First-principles data

Calculations on Th7Rh3 in P63mc with optB86b-vdW yield a volume of 26.9 A^3/atom. Experiment gives it a volume of 27.40 Å³/atom (diffraction). Calculations on LaNiO2 in P4/mmm with DFT (r2SCAN) yield a formation energy per atom of -2.45 eV atom⁻¹. Calculations on ZnMoO4 in P-1 with r²SCAN+D3 (remark: D3 may have made this false) yield a calculated Eg (direct) of 3.97 eV. In experiments on it, the optical gap is 3.96 eV (roughly, as the cut-off of a 2 mm thickness, at an unstated temperature, by optical transmission, on a single crystal). Calculations on CsCl-type TlI in Pm-3m with revPBE (remark: negative for an imaginary frequency, so the structure is unstable in this method; without LO-TO splitting) yield a top zone-centre optical mode of -21 cm-1. When TlI (Pm-3m) is measured, the zone-centre TO phonon is 52 cm⁻¹ (CsCl type). Calculations on ilmenite CoTiO3 with BLYP yield a high-frequency dielectric constant of 12.9. In experiments on it, the electronic permittivity is 4.08 (ilmenite, single crystal, along c, 300 K, far-infrared reflectivity fit). With OFR2, we obtain for half-Heusler HfNiSn in F-43m a second-order elastic constant C33 of 263 GPa, a second-order elastic constant C44 of 80.1 GPa and a second-order elastic constant C66 of 80.1 GPa. Calculations on CoSb2O6 in P42/mnm with r²SCAN+rVV10 yield a volume of 11.2 A^3/atom. Measurements on CoSb2O6 (P42/mnm) find a volume of 11.14 Å³/atom (diffraction). With DFT (LDA), we obtain for hexagonal ReB2 a K0 of 369 GPa. When it is measured, the bulk modulus is 317 GPa (polycrystal, 300 K, resonant ultrasound spectroscopy). With revTPSS, we obtain for cubic Laves phase LaAl2 in Fd-3m a volume of 22.0 A^3/atom. Calculations on alpha-BeSO4 with r²SCANh yield a volume of 11.6 A^3/atom. Experimentally, it has a volume of 11.59 Å³/atom (diffraction). Calculations on anti-CdI2-type Ta2C with B3LYP yield a volume of 14.1 A^3/atom. Experimentally, Ta2C (P-3m1) has a volume of 13.77 Å³/atom (293 K, diffraction). With RPA, we obtain for Mg2Pb in Fm-3m (at the r²SCAN equilibrium geometry) a K0 of 44 GPa. When it is measured, the bulk modulus is 38.6 GPa (Voigt average from measured stiffnesses). Calculations on alunite (KAl3(SO4)2(OH)6) with HSEsol yield a Debye temperature TD of 673 K. With PBE0, we obtain for Gd(NO3)(OH)2 in P21 (remark: in its own antiferromagnetic order) a net spin moment of 0.00 μB per atom. Calculations on alpha-Bi with DFT-PBE yield a K0 of 29 GPa. In experiments on it, the bulk modulus is 31.5 GPa (I). With HSE06, corrected for spin-orbit coupling, we obtain for USi2 in I41/amd a formation energy per atom of -0.61 eV atom⁻¹. When it is measured, the formation enthalpy is -129.7 kJ/mol, or -0.4481 eV/atom (tetragonal, 298 K). Calculations on tenorite (CuO) with optB88-vdW yield a local spin moment on Cu of 0.00 Bohr magnetons. In experiments on it, the ordered moment is 0.65 μB (for Cu). Calculations on monoclinic Ga2O3 (at the r²SCAN equilibrium geometry) with B3LYP yield a calculated Eg (direct) of 4.51 eV. In experiments on it, the smallest direct gap is 4.9 eV (β, ARPES). Calculations on B2 CsCl with HSEsol yield a calculated Eg (direct) of 6.53 eV. Measurements on it find a band gap of 8.3 eV. Calculations on vacancy-ordered double perovskite Rb2SnBr6 in Fm-3m (structure relaxed with r2SCAN+rVV10) with CAM-B3LYP yield a calculated Eg (direct) of 4.90 eV. Calculations on Fe3Al2Si4 in Cmcm with revPBE+D3 yield a formation energy per atom of -0.58 eV atom⁻¹. Calculations on Ba2CuTeO6 in C2/m with hybrid DFT (HSE06) yield a highest Γ-point phonon frequency including LO-TO splitting of 747 cm-1. With HSE06+D3, we obtain for gamma-CuI in F-43m a formation energy per atom of -0.27 eV atom⁻¹. Measurements on CuI (F-43m) find a formation enthalpy of -67.8 kJ/mol (marshite, 298 K). With BLYP, we obtain for jacobsite (MnFe2O4) a G_iso of 53.1 GPa, an isotropic modulus of elasticity E of 142 GPa, a ν (polycrystalline) of 0.336, a second-order elastic constant C11 of 192 GPa, a second-order elastic constant C12 of 120 GPa and a second-order elastic constant C13 of 120 GPa. With PBE, Reuss's bound, as under hydrostatic pressure, we obtain for calcite (CaCO3) a K0 of 70 GPa. As measured, CaCO3 (R-3c) has a bulk modulus of 74.7 GPa (adiabatic). Calculations on rock-salt CsH in Fm-3m with B3LYP yield a volume of 34.6 A^3/atom. In the lab, it shows a volume of 32.40 Å³/atom (diffraction). With HSEsol, we obtain for CrF2 in P21/c (remark: in its own antiferromagnetic order) a net spin moment of 0.00 μB per atom. With hybrid DFT (HSE06), we obtain for Ca2CuO3 in Immm a local spin moment on Cu of 0.65 Bohr magnetons. Experimentally, Ca2CuO3 (Immm) has an ordered moment of 0.09 μB (quasi one-dimensional corner-sharing Cu-O chain structure, single crystal, for Cu, zero-field muon spin relaxation). Calculations on olivine-type Cd2GeO4 with r²SCAN+D3 yield a calculated band-gap energy of 1.78 eV. As measured, it has a band gap of 3.15 eV (indirect). With r²SCAN+rVV10, we obtain for zincospiroffite (Zn2Te3O8) a unit-cell edge length a of 12.576 Å, a b of 5.160 Å, a cell length c of 11.692 Å and a unit-cell angle β of 99.48 degrees. In the lab, it shows a = 12.673 Å (powder X-ray diffraction, on the paper's own axes). With DFT (r2SCAN), we obtain for rock-salt YbSe in Fm-3m a second-order elastic constant C33 of 147 GPa, a second-order elastic constant C44 of 32.4 GPa and a second-order elastic constant C66 of 32.4 GPa. Calculations on D019 YAl3 in P63/mmc with B3LYP yield a formation energy per atom of -0.53 eV atom⁻¹. As measured, it has a formation enthalpy of -186 kJ/mol (give or take 0.019, at 298 K, by high-temperature Calvet calorimetry).